{"compound": "Ta3Ge4Si2", "space_group": "C222", "method": "SevenNet-l3i5 (machine-learned potential)", "bulk modulus [GPa]": 156}
{"compound": "2H-MoTe2", "system": "sheet, 2 layers thick", "method": "HSE06@PBE", "calculated Eg (direct) [eV]": 1.510, "experimental value": "bulk MoTe2 (P63/mmc): smallest direct gap 1.06 eV (spectroscopic ellipsometry)"}
{"compound": "TiZrS3Se", "space_group": "P3m1, trigonal", "system": "Sb incorporated on the S sublattice (site 3 of 3), substitution level 1/12", "method": "HSEsol", "remark": "doubtful", "cell spin magnetic moment [μB]": 0.000, "maximum site-projected spin moment [μB]": 0.000}
{"compound": "Ti7Hf2", "space_group": "Amm2, orthorhombic", "method": "PET-OMat-S (machine-learned potential)", "V/N [Å³/atom]": 18}
{"compound": "In5AlAs6(010) slab", "space_group": "Cm, monoclinic", "system": "slab thickness = 19.1 Å", "method": "DFT (PBEsol)", "calculated Eg (direct) [eV]": 0.531}
{"compound": "InN", "system": "(110) film, thickness ~8 Å, Al replacing the outermost In atoms", "method": "DFT (PBEsol)", "average distance from each atom to its closest neighbor [Å]": 2.111, "out-of-plane distance between the outermost atoms [Å]": 6.314, "minimum distance d_min from a substitution site to any atom in the rest of the slab [Å]": 1.967}
{"compound": "rock-salt ScN(001) slab", "system": "slab thickness = 6.8 Å", "method": "DFT (LDA)", "EA [eV]": 3.9}
{"compound": "In2SeS", "space_group": "P-6m2, hexagonal", "method": "PBE+D3(BJ)", "unit cell dimension a [Å]": 3.945, "cell length c [Å]": 16.41, "ρ [g cm⁻³]": 5.114, "average distance from each atom to its closest neighbor [Å]": 2.592, "average nearest-neighbor distance around In (CN = 4) [Å]": 2.640}